First-principles data

We ran r2SCAN linear response, Monte Carlo on La5Mn3N8 [Pmmm] (transition: Néel) and found that its antiferromagnetic ordering temperature T_N from linear-response exchange parameters is 363 K.
When NiCr2ZrO6 [P2/c] is calculated with r2SCAN+U+rVV10, the atomic volume is 10.0 Å³ per atom.
When NiGaTe2 [P3m1] is calculated with r2SCAN+rVV10, the maximum local magnetic moment is 1.07 Bohr magnetons, the magnetisation μ_0M is 0.00 T, the abs(P(E_F)) is 0.00 % and the E(lowest non-FM order) − E(FM) is -111 meV per magnetic atom.
When Ta3Be12C10 [Pmm2] is calculated with DFT (r2SCAN), the atomic volume is 7.9 Å³ per atom.
When Si3BN5 [P3] is calculated with DFT (r2SCAN), the calculated density is 2.99 g cm⁻³, the E_hull (compound itself excluded from the hull) is 145 meV per atom and the cohesive energy is 6.06 eV/atom.
When iseite (Mn2Mo3O8) is calculated with r2SCAN+U, the atomic volume is 11.5 Å³ per atom. Experimentally, it has a volume of 11.48 Å³/atom (293 K, diffraction).
We ran r2SCAN+rVV10 on FeTiAsSe2 [P2_1/m] and found that its maximum local magnetic moment is 2.39 Bohr magnetons, its magnetisation μ_0M is 0.00 T, its abs(P(E_F)) is 0.00 % and its E(lowest non-FM order) − E(FM) is -79 meV per magnetic atom.
We ran r2SCAN+rVV10 on CrNbS2 [Pc] and found that its μ₀M (noncollinearity allowed) is 0.00 T and its ΔE = E(FM) − E(lowest order, noncollinear included) is 278 meV per magnetic atom.